Simulation summary

compound, space group, system, method, remark, calculated band gap [eV], experiment
WMoTeS2Se, Pm, -, HSE, -, 1.3, -
NiVF6, R-3, -, r²SCAN, "not the ground state; doubtful: the run may have ended in a false, metastable or unconverged electronic or spin state", 0.0, -
LiAlSe2, P-3m1, -, r2SCAN+SOC, -, 2.3, "LiAlSe2 (Pna21): band gap = 3.6 eV (powder, optical band gap)"
K6Au4BrCl, I4/mmm, -, mBEEF, -, 0.9, -
Ba2LiO2Br, R-3m, on the lattice of Sr2LiO2Br, HSE, -, 4.6, -
Bi2SeSTe, Cm, -, r2SCAN0+SOC, -, 1.1, -
Na2TaBiO6, R3, +1.6% biaxial strain in the (0001) plane, GGA-PBEsol, -, 1.1, -
Ba2Mg2SeS3, Pmm2, -, DD-r2SCANH, -, 3.8, -
InBN2, P-4m2, -, HSEsol, -, 2.0, -
ScS, P6_3/mmc, -, r²SCAN, -, 0.0, "ScS (Fm-3m): band gap = 0 eV (metallic, no gap)"
Ga3P2As, P3m1, on the lattice of Al3P2As, HSE, -, 2.1, -
Sr3As2, P-3m1, -, HSE, doubtful: it relaxed to a cell whose proportions differ from the given one's by over 8%, 1.7, -
A15 Nb3Sn, Pm-3n, -1.6% uniaxial strain along [001], HSE, -, 0.0, "unstrained Nb3Sn (A15, Pm-3n): band gap = 0 eV (a metal, no gap)"
MgLaNiSi2, I-4m2, on the lattice of MgLaPdSi2, HSE, -, 0.0, -
ZrMoN, P4/nmm, +1% uniaxial strain along [110], WC, -, 0.0, -
Cd2PtAg, P4/mmm, on the lattice of Mg2PtAg, HSE, -, 0.0, -
TiSn3O8, Immm, -, HSE, -, 3.8, -
Y4Zr4Pb3Sb, I4mm, -, GGA-PBEsol, -, 0.0, -
La2Ni2GeSi, P-6m2, -, HSE, -, 0.0, -
SrS2, Immm, on the lattice of BaS2, LDA, -, 0.4, "SrS2 (C2/c): band gap = 2.47 eV (nanostructure, diffuse reflectance)"
TaMnIrAl, F-43m, -0.75% uniaxial strain along [111], r2SCAN50, -, 3.5, -
SrMgO2, P3_121, on the lattice of BaMgO2, GGA-PBEsol, -, 2.8, -
AgHfVO5, C2/c, -, HLE16, -, 2.1, -
SiGe7, P-4m2, "-3% uniaxial strain along [110], other dimensions held", HSE, -, 0.7, -